AcHgO6I (space group P312), -1.5% biaxial strain in the (0001) plane
functional: PBEsol
average volume per atom: 15.4 Å^3/atom

bcc V, uniaxial [111] strain of +1.5%
functional: MEAM (force field)
average volume per atom: 14.0 Å^3/atom
lab value: unstrained V (Im-3m): volume = 13.85 Å³/atom (diffraction)

TiRhAg (space group C2/c)
functional: PET-OMat-S (machine-learned potential)
average volume per atom: 15.8 Å^3/atom

orthorhombic In4P3As (space group Amm2)
functional: PBEsol
average volume per atom: 26.1 Å^3/atom

cubic ZrNb3C4 (space group Pm-3m)
functional: WC
average volume per atom: 11.4 Å^3/atom

tetragonal Tl2TaSI5 (space group I4mm)
functional: PBEsol
average volume per atom: 35.5 Å^3/atom

monoclinic HgIn2Se2Te2 (space group C2)
functional: r2SCAN
average volume per atom: 33.0 Å^3/atom

MoCu4 (space group I4/m)
functional: LDA
average volume per atom: 11.8 Å^3/atom

trigonal NiAgBi2 (space group P-3m1)
functional: HSEsol
average volume per atom: 21.7 Å^3/atom

tetragonal CuAg3Zn4 (space group P4/mmm)
functional: r2SCAN
average volume per atom: 14.7 Å^3/atom

rhombohedral Sc3GaAlN5 (space group R3m), uniaxial [0001] strain of +3%
functional: PET-OMat-S (machine-learned potential)
average volume per atom: 13.5 Å^3/atom

orthorhombic LaPdInGa2 (space group F222)
functional: PBEsol
average volume per atom: 20.4 Å^3/atom